Computed values

ordered AlAs0.75Sb0.25 (#121) / LDA / orientationally averaged effective hole mass (harmonic average): 0.215 mₑ
lanthanum scandium indium nitride (LaScInN3) (#107) / PBEsol / second-order elastic constant C33: 185.0 GPa / second-order elastic constant C44: 56.10 GPa / ν_VRH: 0.293 / aggregate compressional wave velocity VP: 5.833 km/s / polycrystalline shear wave velocity: 3.156 km/s / Debye temperature ΘD from the average sound velocity: 433.3 K
IrPtSi2 (P4/mmm), on the lattice of IrPtAl2 / PET-OMat-S (machine-learned potential) (remark: without LO-TO splitting) / highest phonon wavenumber at q = 0 (without LO–TO splitting): 342 cm-1
Zr2AlN MAX phase / PBEsol / density of states within about 0.2 eV of the Fermi energy: 0.377 states/eV per atom
hexagonal-diamond Ge, started as lonsdaleite / B3PW91 / calculated E_gap: 0.75 eV
MoSiC2 (#115) / SevenNet-0 (machine-learned potential) / enthalpy of formation: 0.20 eV atom⁻¹
lanthanum ruthenium silicide (LaRuSi3) (#107) / r2SCAN / enthalpy of formation: -0.73 eV atom⁻¹
ordered Hf0.25Zr0.75N (#187) / PET-OMAD-S (machine-learned potential) / second-order elastic constant C44: 138.9 GPa / ν_VRH: 0.237 / aggregate compressional wave velocity VP: 6.852 km/s / polycrystalline shear wave velocity: 4.022 km/s / Debye temperature ΘD from the average sound velocity: 585.8 K
TiRhAl2 intermetallic (#156) / PBEsol (remark: doubtful) / phonon-induced electrical resistivity parallel to the basal plane at 300 K: 87.40 μΩ-cm / c-axis electron-phonon resistivity at 300 K: 166.6 μΩ-cm / λe-ph: 1.223 / average distance an electron travels between collisions at 300 K: 1.182 nm
TiTaNb2 intermetallic (#225) / r2SCAN / mean atomic volume: 17.7 A^3/atom
ordered CdS0.5Te0.5 (#115), +1.5% biaxial strain in the (001) plane / PET-OMat-S (machine-learned potential) / E_strained − E_unstrained: 1.921 meV per atom / avg. in-plane stress (+ = tension): 0.647 GPa
pretulite (ScPO4) / PET-OMAD-S (machine-learned potential) / mean atomic volume: 10.5 A^3/atom [experiment: volume 10.43 Å³/atom (diffraction)]
zinc blende HgS, at 1 GPa / PBEsol (remark: without LO-TO splitting) / highest phonon wavenumber at q = 0 (without LO–TO splitting): 178 cm-1 [experiment: HgS (F-43m): highest zone-centre phonon 177 cm⁻¹ (film, optical spectra)]
CoTiAl3 intermetallic (#156) / revPBE / calculated E_gap: 0.00 eV
inverse perovskite La3InN / r2SCAN / density of states within about 0.2 eV of the Fermi energy: 0.430 states/eV per atom / direction-averaged Drude plasma frequency: 3.049 eV / mean ρ0 × λ over crystal directions: 25.17 10⁻¹⁶ Ω m²
Cu3Au-type LiAu3 / LAK / density of states within about 0.2 eV of the Fermi energy: 0.308 states/eV per atom / ⟨vF⟩: 9.347 10⁵ m/s
delta′-NbN, +2.4% biaxial strain in the (0001) plane, other dimensions held / r2SCAN / density of states within about 0.2 eV of the Fermi energy: 0.195 states/eV per atom / ⟨vF⟩: 4.555 10⁵ m/s / E_strained − E_unstrained: 30.24 meV per atom / avg. in-plane stress (+ = tension): 17.95 GPa
ordered In0.5Ga0.5P (#156), +3.6% uniaxial strain along [0001], other dimensions held / PBEsol / E_strained − E_unstrained: 13.32 meV per atom / uniaxial normal stress (compression negative): 5.285 GPa
cubic CdF2, at 10 GPa / GLLB-SC / calculated lowest direct band-gap energy E_dir: 6.709 eV [experiment: CdF2 (Fm-3m) at ambient pressure: smallest direct gap 8.7 eV]
zinc blende Si0.5Ge0.5 (#216), -0.8% biaxial strain in the (001) plane / GFN1-xTB (tight binding) / lowest zone-center optical phonon frequency (negative if imaginary): 337.1 cm-1
TaWCo6 intermetallic (#187) / r2SCAN / density of states within about 0.2 eV of the Fermi energy: 0.881 states/eV per atom / shear modulus (VRH average): 149.1 GPa / VRH-averaged elastic modulus E: 382.3 GPa / second-order elastic constant C11: 503.0 GPa / second-order elastic constant C12: 201.4 GPa / second-order elastic constant C13: 168.7 GPa
D022-TiGa3, +1% biaxial strain in the (001) plane / SevenNet-l3i5 (machine-learned potential) / E_strained − E_unstrained: 1.882 meV per atom / avg. in-plane stress (+ = tension): 1.866 GPa
AgIn intermetallic (#156) / BLYP (remark: doubtful) / density of states within about 0.2 eV of the Fermi energy: 0.394 states/eV per atom / ⟨vF⟩: 9.630 10⁵ m/s
tungsten tantalum nitride (WTaN2) (#156) / PBEsol / density of states within about 0.2 eV of the Fermi energy: 0.779 states/eV per atom / ⟨vF⟩: 2.578 10⁵ m/s / direction-averaged Drude plasma frequency: 4.148 eV / Drude plasma frequency for light polarized in the basal plane: 4.378 eV / Drude plasma energy ħω_p along the c axis: 3.644 eV / mean ρ0 × λ over crystal directions: 9.297 10⁻¹⁶ Ω m²
cubic ZnSe, +0.75% biaxial strain in the (001) plane / PBEsol / mean atomic volume: 22.4 A^3/atom [experiment: unstrained ZnSe (F-43m): volume 22.76 Å³/atom (diffraction)]
Ti3Ta3Al2 intermetallic (#155) / PET-OMat-S (machine-learned potential) / second-order elastic constant C44: 60.33 GPa / ν_VRH: 0.354 / aggregate compressional wave velocity VP: 4.702 km/s / polycrystalline shear wave velocity: 2.234 km/s / Debye temperature ΘD from the average sound velocity: 290.2 K
In2BP3 (#119) / PBE / Debye temperature ΘD from the average sound velocity: 362.3 K
Zn3STe2 (I-4m2) / Stillinger-Weber (force field) / lowest zone-center optical phonon frequency (negative if imaginary): 74.90 cm-1
3C-Ag, -3% biaxial strain in the (001) plane / PBE+D3(BJ) / mean atomic volume: 16.6 A^3/atom [experiment: unstrained Ag (Fm-3m): volume 17.05 Å³/atom (293 K, diffraction)]
wurtzite InAs (P63mc) / PBEsol / shear modulus (VRH average): 25.71 GPa / VRH-averaged elastic modulus E: 66.80 GPa / second-order elastic constant C11: 92.57 GPa / second-order elastic constant C12: 41.53 GPa / second-order elastic constant C13: 30.63 GPa / second-order elastic constant C33: 108.4 GPa [experiment: InAs (F-43m): shear modulus 28 GPa, Young's modulus 76 GPa (polycrystal)]
lithium carbide (LiC) (#71) / PBEsol / mean atomic volume: 11.6 A^3/atom [experiment: volume 11.99 Å³/atom (diffraction)]
zinc blende ZnS (#216) / PBE (remark: without LO-TO splitting) / highest phonon wavenumber at q = 0 (without LO–TO splitting): 264 cm-1 [experiment: highest zone-centre phonon 277 cm⁻¹ (Raman scattering at room temperature)]